{"compound": "AsAlNSb", "space_group": "P3m1", "method": "BEEF-vdW", "remark": "doubtful", "index of refraction at 589 nm": 3.315}
{"compound": "CsHgTlCl6", "space_group": "P312, trigonal", "system": "+2% uniaxial strain along [11-20]", "method": "hybrid DFT (HSE06)", "volume per atom [Å³ per atom]": 35.7}
{"compound": "LaVSe4", "space_group": "I41/a, tetragonal", "method": "optPBE-vdW", "C13 [GPa]": 41.46, "C33 [GPa]": 66.71, "C44 [GPa]": 14.53, "Voigt-Reuss-Hill Poisson ratio ν_VRH": 0.387, "longitudinal sound velocity vl (polycrystalline) [km/s]": 3.682, "polycrystalline transverse sound velocity [km/s]": 1.579}
{"compound": "VNi2Te6", "space_group": "C2/m, monoclinic", "method": "r²SCAN+D3(BJ)", "formation enthalpy [eV per atom]": -0.27}
{"compound": "MgLa2Cu3Al4", "space_group": "P-4m2, tetragonal", "system": "-3.6% biaxial strain in the (100) plane, other dimensions held", "method": "DFT (PBEsol)", "computed band gap [eV]": 0.00}
{"compound": "SbSnPS6", "space_group": "R3, rhombohedral", "method": "LAK", "hole conductivity effective mass (directional harmonic mean) [mₑ]": 0.633}
{"compound": "Sr3MoO6", "space_group": "P21/c", "system": "-2% biaxial strain in the (100) plane", "method": "DFT (r2SCAN)", "lattice parameter a [Å]": 5.874, "cell parameter along the b axis [Å]": 5.957, "lattice constant c [Å]": 9.970, "mass density [g/cc]": 5.185, "average nearest-neighbour interatomic distance [Å]": 2.086, "d_min(O–first shell) [Å]": 1.916}
{"compound": "Eu2O2Se", "space_group": "P-3m1", "method": "hybrid DFT (HSE06)", "net magnetization [μ_B/atom]": 2.40}
{"compound": "VWMoSe6", "space_group": "P3m1, trigonal", "method": "r²SCAN+rVV10", "C44 [GPa]": 13.58, "largest local magnetic moment (spin contribution) [Bohr magnetons]": 1.083, "Voigt-Reuss-Hill Poisson ratio ν_VRH": 0.230}
{"compound": "Nb2Fe3Ni", "space_group": "R-3m, rhombohedral", "system": "spins parallel", "method": "mBEEF", "volume per atom [Å³ per atom]": 12.8}
{"compound": "Sr2ZrSnO6", "space_group": "Pmm2", "method": "hybrid DFT (HSE06)", "computed band gap [eV]": 5.42}
{"compound": "Ti5Mo4Al", "space_group": "P4/mmm, tetragonal", "method": "DFT (r2SCAN)", "formation enthalpy [eV per atom]": -0.15}
{"compound": "TaMo3S7Te", "space_group": "P3m1, trigonal", "method": "r²SCAN+D3(BJ)", "lattice parameter a [Å]": 3.253, "lattice constant c [Å]": 24.89, "mass density [g/cc]": 5.976, "average nearest-neighbour interatomic distance [Å]": 2.446}
{"compound": "CsCl-type RhIn", "system": "-0.5% biaxial strain in the (110) plane", "method": "DFT (LDA)", "density of states within about 0.2 eV of the Fermi energy [states/eV per atom]": 0.630, "Fermi-surface average of vF [10⁵ m/s]": 3.674}
{"compound": "TaMn4Au", "space_group": "F-43m, cubic", "method": "DFT (r2SCAN)", "remark": "doubtful", "formation enthalpy [eV per atom]": 0.08}
{"compound": "Pb2ScBiO6", "space_group": "R-3, rhombohedral", "system": "-0.75% uniaxial strain along [0001]", "method": "DFT (PBEsol)", "conduction-band effective mass [mₑ]": 0.53}
{"compound": "CuMg2GaTe4", "space_group": "I-42m, tetragonal", "method": "MACE-MPA-0 (machine-learned potential)", "lowest optical phonon frequency at Γ (imaginary shown as negative) [1/cm]": 55.35}
{"compound": "Au3Ni5", "space_group": "I-4m2, tetragonal", "system": "no spin", "method": "HISS", "remark": "doubtful: it includes the strain energy of another functional's geometry", "energy with respect to the ferromagnetically initialized state [meV per Ni atom]": 819.3}
{"compound": "Cd2PtSn", "space_group": "Cmc21, orthorhombic", "method": "MACE-MPA-0 (machine-learned potential)", "volume per atom [Å³ per atom]": 21.4}
{"compound": "YbAu3B2", "space_group": "P6/mmm, hexagonal", "method": "MACE-MPA-0 (machine-learned potential)", "remark": "doubtful: it relaxed to a cell whose proportions differ from the given one's by over 8%", "C44 [GPa]": 44.70, "Voigt-Reuss-Hill Poisson ratio ν_VRH": 0.403, "longitudinal sound velocity vl (polycrystalline) [km/s]": 3.327, "polycrystalline transverse sound velocity [km/s]": 1.339, "Debye temperature ΘD from the average sound velocity [K]": 178.9}
{"compound": "2H-gold", "method": "DFT (r2SCAN)", "computed band gap [eV]": 0.00, "measured": "Au (phase not stated): band gap = 0 eV (a metal, no gap)"}
{"compound": "Pb2Mg6Se4Te3S", "space_group": "Fmm2, orthorhombic", "system": "-1% biaxial strain in the (001) plane", "method": "MS0", "computed band gap [eV]": 1.51}
{"compound": "PSeCl", "space_group": "P21/m", "method": "rev-vdW-DF2", "mass density [g/cc]": 3.536, "average nearest-neighbour interatomic distance [Å]": 2.460, "lattice parameter a [Å]": 6.142, "cell parameter along the b axis [Å]": 3.607, "lattice constant c [Å]": 6.164, "β (conventional cell) [°]": 90.32}
{"compound": "SrPdCuZn", "space_group": "R3m, rhombohedral", "method": "DFT (PBEsol)", "lowest optical phonon frequency at Γ (imaginary shown as negative) [1/cm]": 70.49}
{"compound": "Sr2Au3AlGe4", "space_group": "P-4m2", "system": "+1.6% uniaxial strain along [001]", "method": "MS-B86bl", "density of states within about 0.2 eV of the Fermi energy [states/eV per atom]": 0.294}
{"compound": "KHCl2", "space_group": "P21/m", "method": "r²SCAN+rVV10", "hole conductivity effective mass (directional harmonic mean) [mₑ]": 2.145, "GH [GPa]": 5.34, "aggregate Young's modulus Y (VRH) [GPa]": 13.52, "Voigt-Reuss-Hill Poisson ratio ν_VRH": 0.267}
{"compound": "CuO", "space_group": "Cmce", "method": "DFT (r2SCAN)", "density of states within about 0.4 eV of the Fermi energy [states/eV per atom]": 0.615}
{"compound": "BaIn2SnO6", "space_group": "R-3, rhombohedral", "system": "on the lattice of SrIn2SnO6", "method": "hybrid DFT (HSE06)", "computed band gap [eV]": 4.14}
{"compound": "SnSi2O6", "space_group": "C2", "method": "HSEsol", "computed band gap [eV]": 5.13}
{"compound": "B2 CoGa", "space_group": "Pm-3m, cubic", "system": "at 20 GPa", "method": "WC", "volume per atom [Å³ per atom]": 10.8, "measured": "CoGa (Pm-3m) at ambient pressure: volume = 11.98 Å³/atom (diffraction)"}
{"compound": "MnRu2As", "space_group": "P4/mmm, tetragonal", "system": "spins parallel", "method": "DFT (r2SCAN)", "net magnetization [μ_B/atom]": 0.94}
{"compound": "PtCuO2", "space_group": "P2/m, monoclinic", "method": "PBE0", "computed band gap [eV]": 2.12}